Computed values

Crystal; Space group; System; experimental value; Theory; Remark; Result
Sn3Si2C3; P3m1; on the lattice of Ge3Si2C3; -; r²SCAN; -; DOS near EF (about ±0.2 eV) 0.218 states/eV per atom
HfSSe; P3m1; -; -; GGA-PBE; doubtful: it includes the strain energy of another functional's geometry; heat of formation -1.4 eV/atom
YCl3; -; sheet; -; GGA-PBEsol; -; electron band mass 2.15 mₑ
ZrC; F-43m; in the SnC lattice; -; GW (G₀W₀@PBEsol); -; theoretical electronic band gap 0.5 eV
Si2CGe; R3m; -; -; GGA-PBE; doubtful; unit-cell parameter c 18.11 angstrom
LiNaH2; P4/mmm; (001)-plane biaxial strain: -2%; -; GGA-PBEsol; -; cell volume per atom 11 Å^3/atom
α-BiB3O6; C2; -0.8% uniaxial strain along [001]; "BiB3O6 (C2): a = 7.12, b = 4.995, c = 6.508 Å (four-circle X-ray diffraction, on the paper's own axes); unstrained BiB3O6 (C2): density 4.8969 g/cm³ (single crystal)"; GGA-PBEsol; -; "lattice parameter a 7.039 angstrom; unit-cell parameter c 6.512 angstrom; mass per unit volume 4.878 g/cm³; nearest-neighbor distance averaged over all atoms 1.451 angstrom; shortest Bi–neighbor distance in the first coordination shell 2.132 angstrom; distance from bismuth to the furthest atom in its first coordination sphere 2.595 angstrom"
monoclinic FePO4; -; -; -; r²SCAN; -; net magnetic moment μ 0.0 μB per atom
Mg2LaTaO6; R-3; -; -; MACE-MPA-0 (machine-learned potential); -; cell volume per atom 13 Å^3/atom
L10 FeNi; -; external pressure of 3 GPa; FeNi (alloy, Fm-3m) at ambient pressure: ordered moment 2.6 μB (for Fe, neutron diffuse scattering); GGA-PBE; -; "DOS near EF (about ±0.2 eV) 0.635 states/eV per atom; avg. Fermi velocity vF 4.681 10⁵ m/s; spin polarization near the Fermi level -40.20 %; maximum local spin moment 2.606 Bohr magnetons"
AlB3P4; Imm2; -; -; r2SCAN+D3(BJ); -; "mass per unit volume 2.091 g/cm³; nearest-neighbor distance averaged over all atoms 1.910 angstrom; lattice parameter a 3.340 angstrom; length of lattice vector b 14.61 angstrom; unit-cell parameter c 5.966 angstrom; mean distance between the P site and its first-shell neighbors 1.912 angstrom"
ZnCd2MgS4; P3m1; -; -; GGA-PBE; doubtful: it includes the strain energy of another functional's geometry; heat of formation -0.9 eV/atom
Fe3C; Pnma; (100)-plane biaxial strain: -1.5%; -; GGA-PBEsol; doubtful; strain perpendicular to the (100) plane 1.211 %
Ga2PAs; Pmn2_1; -; -; GFN1-xTB (tight binding); without LO-TO splitting; highest phonon wavenumber at q = 0 (without LO–TO splitting) 321 cm-1
orthorhombic PtSi; Pnma; (001)-plane biaxial strain: +1%; "PtSi (Pnma): a = 5.577, b = 3.587, c = 5.916 Å (diffraction, on the paper's own axes); unstrained PtSi (orthorhombic, Pnma): density 12.4 g/cm³ (298 K)"; GGA-PBE; -; "lattice parameter a 5.713 angstrom; length of lattice vector b 3.672 angstrom; unit-cell parameter c 5.924 angstrom; mass per unit volume 11.93 g/cm³; nearest-neighbor distance averaged over all atoms 2.440 angstrom; shortest Si–neighbor distance in the first coordination shell 2.440 angstrom"
Ga4PAs3; Amm2; +3% biaxial strain in the (001) plane; -; PBEsol+SOC; doubtful: the gap is so narrow that the bands may be inverted; harmonic average of the effective mass of holes over crystal directions 0.048 mₑ